Computed values

At the LDA level, ordered Sn0.5Si0.5O2 in C2/m, monoclinic (+2% biaxial strain in the (100) plane, other dimensions held) shows a mean electron mass of 0.53 electron masses.
According to GGA-PBEsol, tetragonal WSrO4 has a mean electron mass of 2.81 electron masses.
At the GGA-PBEsol level, YSc2Ga3N6 in P3m1 shows a mean electron mass of 0.39 electron masses.
According to PBE+D3(BJ), ordered In0.5Al0.5N in P3m1, trigonal (+1.5% uniaxial strain along [0001]) has a mean electron mass of 0.12 electron masses.
According to GGA-PBEsol, Ga2ScYO6 in P2_1/c, monoclinic has a mean electron mass of 0.38 electron masses.
According to AM05, cubic TiSrO3 (-4.5% biaxial strain in the (111) plane) has a mean electron mass of 0.48 electron masses. In the lab, TiSrO3 (Pm-3m) shows an electron mass of 1.8 mₑ (roughly, a density-of-states mass, at light doping, below 9 K, from the electronic specific heat, on Nb-doped single crystals).
According to GGA-PBEsol, Ca3AsPO8 in R3m has a mean electron mass of 0.50 electron masses.
At the optB88-vdW level, InKClBr in Amm2, orthorhombic shows a mean electron mass of 0.37 electron masses.
According to GGA-PBE, MgCd2ZnTe4 in I-4 has a mean electron mass of 0.09 electron masses.
According to LDA, ordered Mg0.75Cd0.25S in P-43m, cubic (-3% biaxial strain in the (111) plane) has a mean electron mass of 0.23 electron masses.
According to PBE+D3(BJ), In2Ga2SSe3 in P3m1 has a mean electron mass of 0.10 electron masses.
According to GGA-PBEsol, SnTi2Pb3O9 in Pm, monoclinic (+0.75% biaxial strain in the (001) plane) (remark: doubtful) has a mean electron mass of 3.58 electron masses.